| compound | symmetry | system | functional | remark | result | measured |
|---|---|---|---|---|---|---|
| SrCaAuCu | Amm2 | - | PBEsol | - | bulk resistivity at room temperature 15.5 μΩ cm | - |
| As2Se3 | P-3m1 | +2.4% biaxial strain in the (0001) plane, other dimensions held | HSE06+D3 | - | calculated band-gap energy 0.77 eV | unstrained As2Se3 (amorphous): optical gap 1.7 eV (optical absorption edge) |
| Mg<sub>5</sub>STe<sub>4</sub> | R3m, rhombohedral | - | PET-MAD-S 1.6 (machine-learned potential) | - | volume per atom 31.3 Å^3/atom | - |
| Ta<sub>4</sub>GeSiN<sub>2</sub> | P-6m2, hexagonal | with the lattice vectors of V<sub>4</sub>GeSiN<sub>2</sub> | HISS+SOC | - | density of states within about 0.2 eV of the Fermi energy 0.419 states/eV per atom | - |
| TaNbP<sub>2</sub> | Pmm2, orthorhombic | - | r2SCAN | - | maximum first-shell bond length around tantalum 2.540 angstrom | - |
| VF<sub>5</sub> | P4/n, tetragonal | at 3 GPa | SevenNet-l3i5+D3(BJ) (machine-learned potential) | doubtful: it relaxed to a cell whose proportions differ from the given one's by over 8%; without LO-TO splitting | highest optical phonon frequency at Γ 777 1/cm | - |
| 3R-MoSe<sub>2</sub> | - | - | HSE06 | doubtful: it includes the strain energy of another functional's geometry | ΔE<sub>f</sub> -0.75 eV/atom | MoSe2 (P63/mmc): formation enthalpy -234.4 kJ/mol, or -0.8098 eV/atom (298 K, fluorine combustion calorimetry) |
| Pt<sub>2</sub>AuIn | P4/mmm, tetragonal | - | PBEsol | - | ΔE<sub>f</sub> -0.33 eV/atom | - |
| calcium ferrite-type SrIn<sub>2</sub>O<sub>4</sub> | - | biaxially strained by -2% in the (010) plane | PET-MAD-S 1.6+D3(BJ) (machine-learned potential) | - | E(ε) − E(0) 8.806 meV per atom; average of the two in-plane principal stresses (tension taken as positive) -5.399 GPa | - |
| Al<sub>2</sub>PAs | R3m, rhombohedral | biaxially strained by +1.5% in the (0001) plane | GFN1-xTB (tight binding) | - | E(ε) − E(0) 4.226 meV per atom; average of the two in-plane principal stresses (tension taken as positive) 2.048 GPa | - |
| W<sub>2</sub>MoGeC<sub>4</sub> | P3m1, trigonal | biaxially strained by +1% in the (11-20) plane | PET-OMat-S (machine-learned potential) | - | lowest zone-center optical phonon frequency (negative if imaginary) 49.64 1/cm | - |
| Sc4InGaN2 | P-6m2 | - | HSE06 | - | volume per atom 16.4 Å^3/atom | - |
| SrCaNI | P-3m1, trigonal | - | vdW-DF-cx | doubtful | orientationally averaged effective hole mass (harmonic average) 4.069 m₀ | - |
| MgSe<sub>2</sub> | R-3m, rhombohedral | biaxially strained by +1.2% in the (0001) plane | PET-OMat-S (machine-learned potential) | - | volume per atom 25.9 Å^3/atom | - |
| TiVS2Te2 | P-6m2 | - | r2SCAN+rVV10+SOC | - | total magnetic moment per atom 0.20 Bohr magnetons per atom | - |
| Fe<sub>2</sub>CoPb | F-43m, cubic | - | PET-OMat-S (machine-learned potential) | - | B<sub>0</sub> 116 GPa | - |
| Sc3Co2Ni | P4/mmm | - | HSE06 | - | total magnetic moment per atom 0.17 Bohr magnetons per atom | - |
| Ta<sub>3</sub>Nb<sub>2</sub>Au | P4/mmm, tetragonal | - | LDA+SOC | - | calculated band-gap energy 0.00 eV | - |
| Mg2AuInSe4 | Cm | - | HSE06 | - | average distance from the Au site to its 4 nearest neighbors 2.695 angstrom | - |
| VW<sub>2</sub>NbC<sub>4</sub> | Cmmm, orthorhombic | - | r2SCAN | - | density of states within about 0.2 eV of the Fermi energy 0.469 states/eV per atom | - |
| Pb<sub>7</sub>S<sub>5</sub>Se<sub>2</sub> | R-3m, rhombohedral | - | PET-OMAD-S (machine-learned potential) | - | lowest zone-center optical phonon frequency (negative if imaginary) 24.24 1/cm | - |
| CoNiZnSn | F-43m | - | r2SCAN | doubtful | volume per atom 13.6 Å^3/atom | - |
| Mg<sub>3</sub>PdGa<sub>2</sub>Al<sub>3</sub> | P-62m, hexagonal | - | rev-vdW-DF2 | - | ΔE<sub>f</sub> -0.33 eV/atom | - |
| Ga<sub>5</sub>NAs<sub>4</sub> | I-4m2, tetragonal | - | evGW@r2SCAN | - | calculated direct band gap 0.889 eV | - |
| Zn<sub>2</sub>SnSe<sub>2</sub>S<sub>2</sub> | C2, monoclinic | - | HSE06 | - | theoretical density 4.543 g/cc; average nearest-neighbour interatomic distance 2.398 angstrom; unit cell dimension a 12.22 angstrom; unit cell dimension b 5.592 angstrom; c-axis length 5.627 angstrom; β (conventional cell) 116.3 deg | - |
| InTi<sub>2</sub>Mo | P4/mmm, tetragonal | - | r2SCAN | - | density of states within about 0.2 eV of the Fermi energy 0.656 states/eV per atom; average Fermi velocity 3.266 10⁵ m/s; directionally averaged bare plasma frequency 3.688 eV; Drude ħω_p (ab-plane component) 3.795 eV; ω<sub>p</sub> ∥ c 3.463 eV; (ρλ)_avg over directions 14.73 10⁻¹⁶ Ω m² | - |
| SrAl | R-3m | - | LDA | - | volume per atom 34.4 Å^3/atom | - |
| NbRuAs | F-43m, cubic | - | r2SCAN | - | m<sub>e</sub>* 0.30 m₀ | - |
| Na<sub>3</sub>LiH<sub>4</sub> | Pm-3m, cubic | - | LDA | - | m<sub>e</sub>* 0.66 m₀ | - |
| KAg<sub>2</sub>YCl<sub>6</sub> | R-3, rhombohedral | - | TM | - | volume per atom 28.7 Å^3/atom | - |
| RhGeO<sub>4</sub> | Cmmm, orthorhombic | - | MACE-MPA-0 (machine-learned potential) | - | lowest zone-center optical phonon frequency (negative if imaginary) 77.70 1/cm | - |
| CaAuP | P6<sub>3</sub>/mmc, hexagonal | - | r2SCAN | - | volume per atom 20.8 Å^3/atom | volume 20.47 Å³/atom (diffraction) |